caesium telluride in #189 by DFT (r2SCAN) => density 4.08 g/cc, E_hull (compound itself excluded from the hull) 5 meV atom⁻¹, cohesive energy E_c 2.45 eV/atom [lab value: Cs2Te (Pnma): density = 4.3 g/cm³ (pycnometric)]
Co2Be in #140 by DFT (r2SCAN) => computed band gap 0.00 eV
Li2PdO3 in #12 by hybrid DFT (HSE06) => computed band gap 3.20 eV [lab value: band gap = 2.29 eV (UV-vis diffuse reflectance)]
Rb2PbBi2 in #72 by DFT (PBE) => net magnetic moment μ 0.00 Bohr magnetons per atom
Cs2Np2O7 in #12 by DFT (r2SCAN) => volume 19.4 Å^3/atom
germanium monotelluride in #186 by r2SCAN+D4 => density 5.61 g/cc, E_hull (compound itself excluded from the hull) 56 meV atom⁻¹, Fermi-level density of states 0.07 per eV per atom [lab value: GeTe (R3m): density = 6.2 g/cm³ (approximate)]
CsClO4·H2O in #4 by r2SCAN+rVV10 => net magnetic moment μ 0.00 Bohr magnetons per atom
Cr5MnAs2 in #115 by DFT (PBE) => volume 11.9 Å^3/atom
CrVO3(OH) in #6 by r2SCAN+U => density 4.47 g/cc, E_hull (compound itself excluded from the hull) 19 meV atom⁻¹
Mg3SbAs in #156 by DFT (r2SCAN) => net magnetic moment μ 0.00 Bohr magnetons per atom
Y3Ni2RhGa3 in #189, NM calculation by DFT (r2SCAN) => volume 18.1 Å^3/atom
SmMgNS in #123 by a learned potential, on a structure that the potential relaxed and DFT didn't => volume after relaxation with a machine-learning interatomic potential instead of DFT 16.51 Å^3/atom, formation energy from a machine-learning potential on its own relaxed structure without DFT relaxation -1.655 eV/atom, ΔE_MLIP vs. competing phases (MLIP-relaxed, not DFT-relaxed) 47 meV atom⁻¹